First-principles data

1. GeSe2 (#43): r2SCAN ion-clamped dielectric constant (r²SCAN) 5.86
2. RbSrCl3 (#62): r2SCAN ion-clamped dielectric constant (r²SCAN) 2.42
3. AgBr2 (#2): r2SCAN ion-clamped dielectric constant (r²SCAN) 5.95
4. LiMgBN2 (#119): r2SCAN ion-clamped dielectric constant (r²SCAN) 2.99
5. Li3AlP2 (#72): r2SCAN ion-clamped dielectric constant (r²SCAN) 6.20
6. K2ZnCl2F2 (#139): r2SCAN ion-clamped dielectric constant (r²SCAN) 2.52
7. CsPt2O3 (#166): r2SCAN ion-clamped dielectric constant (r²SCAN) 5.52
8. Li2SnS3 (C2/c): r2SCAN ion-clamped dielectric constant (r²SCAN) 6.06
9. K2TlCl3 (#65): r2SCAN ion-clamped dielectric constant (r²SCAN) 3.25
10. NaLiSi2 (C2/c): r2SCAN ion-clamped dielectric constant (r²SCAN) 8.13
11. LiSi2BO6 (P1): r2SCAN ion-clamped dielectric constant (r²SCAN) 2.51
12. RbBF4 (#121): r2SCAN ion-clamped dielectric constant (r²SCAN) 1.73
13. Ga2SeS (#164): r2SCAN ion-clamped dielectric constant (r²SCAN) 6.33; vs experiment: Ga2SeS (alloy, P63/mmc): electronic permittivity = 6.21 (single-oscillator fit of optical refractive index)
14. CsAgBr2 (#63): r2SCAN ion-clamped dielectric constant (r²SCAN) 3.38
15. Mg4CdS5 (I-4): r2SCAN ion-clamped dielectric constant (r²SCAN) 4.06
16. Be5(BF4)2F8 (#5): r2SCAN ion-clamped dielectric constant (r²SCAN) 1.79